Simulation summary

When BaZnB2O5 (C2) is calculated with r2SCAN (remark: signs depend on the cell's orientation), the piezo constant e34 is 0.12 C m⁻² and the piezo constant e36 is -0.18 C m⁻².

When ZnB2C8N8 (P-3m1) is calculated with r2SCAN+rVV10, the 298 K rms displacement ⟨u_c²⟩^(1/2) of zinc atoms is 0.150 Å, the rms displacement of Zn perpendicular to c at 298 K is 0.129 Å, the 298 K rms displacement ⟨u_c²⟩^(1/2) of boron atoms is 0.129 Å, the rms displacement of B perpendicular to c at 298 K is 0.133 Å, the 298 K rms displacement ⟨u_c²⟩^(1/2) of carbon atoms is 0.144 Å and the rms displacement of C perpendicular to c at 298 K is 0.150 Å.

When SrYCuTe3 (strontium yttrium copper telluride) (Cmcm) is calculated with HSE06 with spin–orbit coupling, the ratio of electrical conductivity to relaxation time at 600 K without doping is 0.00026 ×10¹⁸ per Ω m s and the ratio of electrical conductivity to relaxation time at 900 K without doping is 0.011 ×10¹⁸ per Ω m s.

When Li4Ga3Si3O12Br sodalite (evaluated at temperature T = 600 K) is calculated with r2SCAN, the phonon thermal conductivity (κ_ph) is 3.3 W/(m K), the phonon thermal conductivity of the isotopically pure crystal is 3.4 W/(m K), the κ_ph with boundary scattering for 100 nm grains is 2.3 W/(m K), the lattice thermal diffusivity (D_lat) is 1.2 mm²/s, the constant-volume volumetric heat capacity ρc_v is 2.70 MJ/(m³ K) and the anharmonic linewidth/frequency (heat-capacity-weighted, %) is 3.8.

We ran r2SCAN on NdScO3 (Pnma) (at 600 K) and found that its median mean free path of heat-carrying phonons is 31 nm, its median group velocity of heat-carrying phonons is 3.2 km s⁻¹ and its median relaxation time τ of the heat carriers is 7.3 ps.

We ran HSE06 with spin–orbit coupling on electron carriers in Na2MgGeO4 (Pc) and found that its Seebeck coefficient (1e+18 cm⁻³ doping, 600 K) is -470 uV/K, its Seebeck coefficient (1e+19 cm⁻³ doping, 600 K) is -276 uV/K and its Seebeck coefficient (1e+20 cm⁻³ doping, 600 K) is -108 uV/K.

When C-type Y2O3 is calculated with r2SCAN, the vib. free energy (50 K) is 60 meV/atom, the vib. free energy (100 K) is 58 meV/atom, the vib. free energy (200 K) is 50 meV/atom, the vib. free energy (298 K) is 33 meV/atom, the vib. free energy (600 K) is -55 meV/atom and the vib. free energy (1000 K) is -228 meV/atom.

We ran r2SCAN on LaNb3O9 (lanthanum niobium oxide) (C2) and found that its energy-harvesting figure of merit FOM_max is 55.9 GPa.

In experiments on ScPd2Sn (Fm-3m), the electron–phonon coupling constant is 0.52 (polycrystal, by McMillan's formula, inverted McMillan formula from Tc and the Debye temperature). We ran r2SCAN on full-Heusler ScPd2Sn and found that its Drude plasma frequency is 4.5 eV, its Fermi-surface rms of the electron group velocity is 0.57 ×10⁶ m/s, its Fermi-level density of states g(E_F) summed over spin is 0.43 per eV per atom, its Eliashberg coupling constant λ is 0.75, its electron–phonon transport coupling constant λ_tr is 0.91 and its phonon energy at which the cumulative transport electron-phonon coupling reaches half its total is 6.9 meV.

We ran r2SCAN on Sr3Al4O9 (strontium aluminum oxide) (P-1) and found that its static k value is 8.3.

We ran r2SCAN on Sr2RuH6 (strontium ruthenium hydride) (Fm-3m) (evaluated at temperature T = 300 K) and found that its frequency below which phonons contribute 50% of κ_L is 83 cm⁻¹ and its frequency below which phonons contribute 90% of κ_L is 136 cm⁻¹.

When Mn(H2PO4)2·4H2O (P-1) is calculated with r2SCAN+U+rVV10 and HSE06, the ν of the strongest IR band is 2786 cm⁻¹, the IR intensity of the most intense mode is 6035 km/mol, the combined IR intensity of all vibrational modes is 31706 km/mol and the ω_LO,max is 3769 cm⁻¹.

When electrons in BiGa2O2(AsO4) (C2/c) is calculated with r2SCAN with spin–orbit coupling, the Seebeck coefficient (1e+18 cm⁻³ doping, 300 K) is -431 uV/K, the Seebeck coefficient (1e+19 cm⁻³ doping, 300 K) is -239 uV/K, the Seebeck coefficient (1e+20 cm⁻³ doping, 300 K) is -84 uV/K and the Seebeck coefficient (1e+21 cm⁻³ doping, 300 K) is -19 uV/K.

When Mg2SeS (P-4m2) is calculated with r2SCAN (remark: signs depend on the cell's orientation), the second-order nonlinear coefficient d31 is 2.29 pm/V.

We ran r2SCAN and HSE06 on K2FeP2S6 (P21/c) and found that its ν of the strongest IR band is 587 cm⁻¹, its IR intensity of the most intense mode is 1495 km/mol, its combined IR intensity of all vibrational modes is 3158 km/mol and its ω_LO,max is 641 cm⁻¹.

When Y2MgTe4 (C2/m) is calculated with r2SCAN with spin–orbit coupling (remark: The undoped crystal's own electrons and holes change the coefficient by 10 μV/K or more up to 10¹⁸ per cm³ at 900 K, and the second set's often at heavier doping and lower temperature too. Those values hang on the gap, and on giving electrons and holes the same relaxation time. r2SCAN usually makes a gap too narrow. HSE06 gives these bands a gap of 1.25 eV), the intrinsic charge-carrier density (n_i, 600 K) is 4.7e+15 per cm³ and the intrinsic charge-carrier density (n_i, 900 K) is 2.6e+17 per cm³.